{"compound": "Hf6AlGaN2", "space_group": "Amm2", "system": "+0.8% uniaxial strain along [001]", "method": "DFT-r2SCAN", "cell parameter a [Å]": 8.736, "cell length b [Å]": 3.308, "lattice parameter c [Å]": 11.38, "mass per unit volume [g/cm^3]": 12.08, "mean nearest-neighbour distance [Å]": 2.353, "shortest Hf–neighbor distance in the first coordination shell [Å]": 2.236}
{"compound": "FePt", "space_group": "R-3m", "method": "DFT-PBEsol", "cell parameter a [Å]": 2.686, "lattice parameter c [Å]": 12.97, "mass per unit volume [g/cm^3]": 15.42, "mean nearest-neighbour distance [Å]": 2.661, "measured": "FePt (P4/mmm): density = 15.5 g/cm³ (equiatomic permanent-magnet alloy)"}
{"compound": "KYIn2Cl6", "space_group": "R3", "system": "R3 order with 40% unlike pairs", "method": "DFT-r2SCAN", "cell parameter a [Å]": 7.886, "lattice parameter c [Å]": 17.82, "mass per unit volume [g/cm^3]": 2.961, "mean nearest-neighbour distance [Å]": 2.780}
{"compound": "Fe5CoNi2", "space_group": "I4/mmm", "system": "+2% biaxial strain in the (001) plane", "method": "DFT-PBEsol", "cell parameter a [Å]": 3.509, "lattice parameter c [Å]": 14.43, "mass per unit volume [g/cm^3]": 8.518, "mean nearest-neighbour distance [Å]": 2.480, "shortest Ni–neighbor distance in the first coordination shell [Å]": 2.479, "maximum first-shell bond length around nickel [Å]": 2.481}
{"compound": "SrMgAg2In2", "space_group": "P-3m1", "method": "DFT-r2SCAN", "cell parameter a [Å]": 4.758, "lattice parameter c [Å]": 7.614, "mass per unit volume [g/cm^3]": 6.200, "mean nearest-neighbour distance [Å]": 2.936, "shortest In–neighbor distance in the first coordination shell [Å]": 2.762, "maximum first-shell bond length around indium [Å]": 3.518}
{"compound": "Ni2TeSe3", "space_group": "R-3m", "method": "r2SCAN+D3(BJ)", "cell parameter a [Å]": 7.097, "lattice parameter c [Å]": 16.56, "mass per unit volume [g/cm^3]": 6.647, "mean nearest-neighbour distance [Å]": 2.400}
{"compound": "Fe2CuAl2Ga", "space_group": "I4/mmm", "method": "DFT-PBEsol", "cell parameter a [Å]": 4.108, "lattice parameter c [Å]": 16.96, "mass per unit volume [g/cm^3]": 6.935, "mean nearest-neighbour distance [Å]": 2.453}
{"compound": "Pb5Sn2Se2Te5", "space_group": "R3m", "system": "at 3 GPa", "method": "DFT-r2SCAN", "cell parameter a [Å]": 4.430, "lattice parameter c [Å]": 75.89, "mass per unit volume [g/cm^3]": 7.993, "mean nearest-neighbour distance [Å]": 3.102, "shortest Sn–neighbor distance in the first coordination shell [Å]": 2.996, "maximum first-shell bond length around tin [Å]": 3.124}
{"compound": "Mg4S2SeTe", "space_group": "P3m1", "system": "+1% biaxial strain in the (0001) plane", "method": "DFT-PBEsol", "cell parameter a [Å]": 4.248, "lattice parameter c [Å]": 13.34, "mass per unit volume [g/cm^3]": 2.931, "mean nearest-neighbour distance [Å]": 2.518, "shortest Mg–neighbor distance in the first coordination shell [Å]": 2.440, "maximum first-shell bond length around magnesium [Å]": 2.810}
{"compound": "NbV4Rh", "space_group": "F-43m", "method": "DFT-r2SCAN", "cell parameter a [Å]": 6.989, "mass per unit volume [g/cm^3]": 7.775, "mean nearest-neighbour distance [Å]": 2.608, "shortest Rh–neighbor distance in the first coordination shell [Å]": 2.898, "maximum first-shell bond length around rhodium [Å]": 3.026}
{"compound": "W4Mo3", "space_group": "R-3m", "system": "+2.4% biaxial strain in the (0001) plane", "method": "DFT-r2SCAN", "cell parameter a [Å]": 4.579, "lattice parameter c [Å]": 18.79, "mass per unit volume [g/cm^3]": 14.94, "mean nearest-neighbour distance [Å]": 2.685, "shortest Mo–neighbor distance in the first coordination shell [Å]": 2.685, "maximum first-shell bond length around molybdenum [Å]": 2.791}
{"compound": "Ag4Tl4S6TeSe", "space_group": "P1", "method": "DFT-PBEsol", "cell parameter a [Å]": 7.263, "cell length b [Å]": 7.297, "lattice parameter c [Å]": 8.420, "mass per unit volume [g/cm^3]": 6.500, "mean nearest-neighbour distance [Å]": 2.531, "shortest Se–neighbor distance in the first coordination shell [Å]": 2.625}
{"compound": "Pt2Cu3Au3", "space_group": "P2/m", "system": "P2/m order with 67% unlike pairs", "method": "DFT-r2SCAN", "cell parameter a [Å]": 4.693, "cell length b [Å]": 2.788, "lattice parameter c [Å]": 9.279, "mass per unit volume [g/cm^3]": 16.46, "mean nearest-neighbour distance [Å]": 2.682, "β angle of the conventional unit cell [deg]": 103.2}
{"compound": "ScTi5N6", "space_group": "C2/m", "system": "at 4 GPa", "method": "DFT-r2SCAN", "cell parameter a [Å]": 5.218, "cell length b [Å]": 9.033, "lattice parameter c [Å]": 5.217, "mass per unit volume [g/cm^3]": 5.276, "mean nearest-neighbour distance [Å]": 2.107}
{"compound": "NpCuPO", "space_group": "P4/nmm", "system": "+2.4% uniaxial strain along [001]", "method": "DFT-PBEsol", "cell parameter a [Å]": 3.692, "lattice parameter c [Å]": 8.251, "mass per unit volume [g/cm^3]": 10.26, "mean nearest-neighbour distance [Å]": 2.310, "shortest O–neighbor distance in the first coordination shell [Å]": 2.272, "maximum first-shell bond length around oxygen [Å]": 2.272, "measured": "unstrained NpCuPO (P4/nmm): a = 3.773, c = 8.189 Å (100 K, diffraction)"}
{"compound": "Sc4TiMnNi6", "space_group": "P-3m1", "method": "DFT-r2SCAN", "cell parameter a [Å]": 5.058, "lattice parameter c [Å]": 7.881, "mass per unit volume [g/cm^3]": 6.038, "mean nearest-neighbour distance [Å]": 2.586}
{"compound": "CuPt-ordered Ga2PAs", "system": "at 2 GPa", "method": "DFT-r2SCAN", "cell parameter a [Å]": 3.898, "lattice parameter c [Å]": 19.11, "mass per unit volume [g/cm^3]": 4.861, "mean nearest-neighbour distance [Å]": 2.365, "shortest As–neighbor distance in the first coordination shell [Å]": 2.405, "maximum first-shell bond length around arsenic [Å]": 2.432}
{"compound": "Mg2CdSnO4", "space_group": "Imm2", "method": "DFT-r2SCAN", "cell parameter a [Å]": 5.585, "cell length b [Å]": 5.653, "lattice parameter c [Å]": 8.217, "mass per unit volume [g/cm^3]": 4.401, "mean nearest-neighbour distance [Å]": 2.036}
{"compound": "Pb6S2SeTe3", "space_group": "C2/m", "system": "-0.75% biaxial strain in the (001) plane", "method": "DFT-r2SCAN", "cell parameter a [Å]": 7.648, "cell length b [Å]": 13.24, "lattice parameter c [Å]": 7.740, "mass per unit volume [g/cm^3]": 7.939, "mean nearest-neighbour distance [Å]": 3.073, "shortest Pb–neighbor distance in the first coordination shell [Å]": 3.020}
{"compound": "C15H7Cl2N4O2", "space_group": "P2_1/c", "system": "at 0.5 GPa", "method": "r2SCAN+D3(BJ)", "cell parameter a [Å]": 6.560, "cell length b [Å]": 10.01, "lattice parameter c [Å]": 20.59, "mass per unit volume [g/cm^3]": 1.744, "mean nearest-neighbour distance [Å]": 1.217, "shortest O–neighbor distance in the first coordination shell [Å]": 1.233, "measured": "C15H7Cl2N4O2 (P21/c): a = 6.872 Å (single crystal, 293 K, single-crystal X-ray diffraction, on the paper's own axes)"}
{"compound": "Hf5S6Te4", "space_group": "P3m1", "system": "+1.5% biaxial strain in the (0001) plane", "method": "r2SCAN+D3(BJ)", "cell parameter a [Å]": 3.806, "lattice parameter c [Å]": 31.11, "mass per unit volume [g/cm^3]": 6.790, "mean nearest-neighbour distance [Å]": 2.638, "shortest Hf–neighbor distance in the first coordination shell [Å]": 2.538, "maximum first-shell bond length around hafnium [Å]": 2.578}
{"compound": "CdHg3Zn4S8", "space_group": "P3m1", "method": "DFT-r2SCAN", "cell parameter a [Å]": 3.972, "lattice parameter c [Å]": 26.43, "mass per unit volume [g/cm^3]": 5.668, "mean nearest-neighbour distance [Å]": 2.403}
{"compound": "IrRhSi2", "space_group": "P2_1/m", "system": "+0.5% biaxial strain in the (010) plane", "method": "DFT-r2SCAN", "cell parameter a [Å]": 5.586, "cell length b [Å]": 3.133, "lattice parameter c [Å]": 6.373, "mass per unit volume [g/cm^3]": 10.46, "mean nearest-neighbour distance [Å]": 2.411, "shortest Ir–neighbor distance in the first coordination shell [Å]": 2.418}
{"compound": "Pd8AuGe2", "space_group": "C2/m", "system": "+1.5% biaxial strain in the (001) plane", "method": "DFT-r2SCAN", "cell parameter a [Å]": 14.38, "cell length b [Å]": 4.059, "lattice parameter c [Å]": 6.363, "mass per unit volume [g/cm^3]": 11.59, "mean nearest-neighbour distance [Å]": 2.490, "shortest Ge–neighbor distance in the first coordination shell [Å]": 2.412}
{"compound": "Na8Mo2N4SO3", "space_group": "P1", "system": "at 2.5 GPa", "method": "DFT-r2SCAN", "cell parameter a [Å]": 6.020, "cell length b [Å]": 6.014, "lattice parameter c [Å]": 8.602, "mass per unit volume [g/cm^3]": 3.096, "mean nearest-neighbour distance [Å]": 2.063, "shortest O–neighbor distance in the first coordination shell [Å]": 1.861}
{"compound": "Cr2Ir", "space_group": "Fd-3m", "method": "DFT-r2SCAN", "cell parameter a [Å]": 6.631, "mass per unit volume [g/cm^3]": 13.49, "mean nearest-neighbour distance [Å]": 2.479, "shortest Ir–neighbor distance in the first coordination shell [Å]": 2.749, "maximum first-shell bond length around iridium [Å]": 2.871}
{"compound": "Hf2TaSe6", "space_group": "R-3", "system": "+1.6% biaxial strain in the (0001) plane", "method": "r2SCAN+D3(BJ)", "cell parameter a [Å]": 6.419, "lattice parameter c [Å]": 18.51, "mass per unit volume [g/cm^3]": 7.632, "mean nearest-neighbour distance [Å]": 2.627, "shortest Se–neighbor distance in the first coordination shell [Å]": 2.616, "maximum first-shell bond length around selenium [Å]": 2.668}
{"compound": "C6H10N4O", "space_group": "P-1", "method": "HSE06+D3", "cell parameter a [Å]": 7.070, "cell length b [Å]": 8.180, "lattice parameter c [Å]": 8.400, "mass per unit volume [g/cm^3]": 1.222, "mean nearest-neighbour distance [Å]": 1.116, "shortest N–neighbor distance in the first coordination shell [Å]": 1.012}
{"compound": "Ni5CuGa4", "space_group": "P4/mmm", "method": "DFT-r2SCAN", "cell parameter a [Å]": 2.880, "lattice parameter c [Å]": 14.13, "mass per unit volume [g/cm^3]": 9.014, "mean nearest-neighbour distance [Å]": 2.469}
{"compound": "CoNiSi4", "space_group": "Pmmn", "system": "-3% biaxial strain in the (100) plane", "method": "DFT-r2SCAN", "cell parameter a [Å]": 3.848, "cell length b [Å]": 5.183, "lattice parameter c [Å]": 7.310, "mass per unit volume [g/cm^3]": 5.238, "mean nearest-neighbour distance [Å]": 2.241, "shortest Co–neighbor distance in the first coordination shell [Å]": 2.225}
{"compound": "Ti3VC2P2", "space_group": "P-3m1", "system": "+3.6% uniaxial strain along [0001]", "method": "DFT-r2SCAN", "cell parameter a [Å]": 3.120, "lattice parameter c [Å]": 23.38, "mass per unit volume [g/cm^3]": 4.727, "mean nearest-neighbour distance [Å]": 2.227, "shortest V–neighbor distance in the first coordination shell [Å]": 2.111, "maximum first-shell bond length around vanadium [Å]": 2.111}
{"compound": "In5Ga3Se8", "space_group": "P3m1", "method": "r2SCAN+D3(BJ)", "cell parameter a [Å]": 3.915, "lattice parameter c [Å]": 33.34, "mass per unit volume [g/cm^3]": 5.308, "mean nearest-neighbour distance [Å]": 2.569, "shortest Se–neighbor distance in the first coordination shell [Å]": 2.505, "maximum first-shell bond length around selenium [Å]": 2.621}